First-principles data

Compound, Space group, Case, lab value, Theory, Remark, Result
triclinic ordered Zr0.25Ti0.75O2, "P1, triclinic", (001)-plane biaxial strain: +1%, -, PBE, -, "energy relative to the unstrained cell 1.387 meV/atom; mean in-plane stress, positive in tension 1.961 GPa"
KTcO4, I41/a, at 3 GPa, KTcO4 (I41/a) at ambient pressure: volume = 16.99 Å³/atom (diffraction), PBE, -, volume 16.3 Å³ per atom
hexagonal Mn2BiCl, "P-6m2, hexagonal", -, -, LDA, -, largest spin moment on one atom 4.478 μB
tetragonal LaScAl2O6, "I-42m, tetragonal", -, -, PBEsol, -, electron effective mass 1.30 electron masses
tetragonal In3PSb2, "I-4m2, tetragonal", -, -, PBE, -, volume 32.9 Å³ per atom
hexagonal NbP, "P-6m2, hexagonal", -, -, AM05, -, formation energy -1.10 eV per atom
trigonal In2GaP3, "P3m1, trigonal", -, -, r2SCAN, -, volume 23.9 Å³ per atom
monoclinic PbGe3Si2N8, "Pm, monoclinic", -1.2% uniaxial deformation along [010], -, PW91, -, electron effective mass 0.34 electron masses
Ba2FeSi2O7, P-421m, -, "ordered moment = 2.95 μB (tetragonal, for Fe, neutron powder diffraction)", r2SCAN, -, largest spin moment on one atom 3.610 μB
h-BN, -, -3% uniaxial deformation along [11-20], "BN (hexagonal (h-BN), P63/mmc): smallest direct gap = 6.45 eV (film, doped, 300 K, photocurrent excitation spectroscopy)", GFN1-xTB (tight binding), -, calculated smallest direct gap 3.454 eV
hexagonal HfN, "P63mc, hexagonal", -, "HfN (B1, Fm-3m): formation enthalpy = -88.2 kcal/mol (298 K)", r2SCAN+rVV10, doubtful: it includes the strain energy of another functional's geometry, formation energy -1.55 eV per atom
CdHg3Se4, P-43m, -0.5% biaxial strain in the (001) plane, -, PBEsol, -, volume 28.8 Å³ per atom